1. intermetallic LaNi4Ag [F-43m]: PET-OMat-S (machine-learned potential) lowest ω_opt(Γ) (< 0 if imaginary) 98.96 cm⁻¹
2. sodium vanadium nitride NaVN2 [Fd-3m]: HSE03 calculated E_g 1.12 eV
3. C6H4S4 [P-1], P = 0.5 GPa: r²SCAN+rVV10 atomic volume 13.5 A^3/atom [measured: C6H4S4 (P-1) at ambient pressure: volume = 14.46 Å³/atom (100 K, diffraction)]
4. intermetallic VNb7 [P4/mmm]: GFN1-xTB (tight binding) C44 58.78 GPa, Poisson's ratio (Voigt–Reuss–Hill average) 0.347, polycrystalline longitudinal sound velocity 4.681 km s⁻¹, polycrystalline shear wave velocity 2.265 km s⁻¹, Debye temperature Θ_D from the average sound velocity 291.2 K
5. Pb2Hg2SeTe3 [P-4m2]: MS1 atomic volume 38.9 A^3/atom
6. intermetallic Ag5Zn2 [I4/mmm]: r²SCAN+SOC near-Fermi-level density of states (DOS, window half-width ≈ 0.2 eV) 0.252 states/eV per atom
7. disilicon hexabromide [R-3], in the unit cell of SiI3: rev-vdW-DF2 (remark: doubtful) hole effective mass m_h* harmonically averaged over directions 2.556 m_e
8. intermetallic SrCaAu2Ga2 [P-3m1], -2% strain applied along the [0001] axis: OFR2 (remark: doubtful: the k-mesh, or the interpolation on it, may be too coarse) near-Fermi-level density of states (DOS, window half-width ≈ 0.2 eV) 0.541 states/eV per atom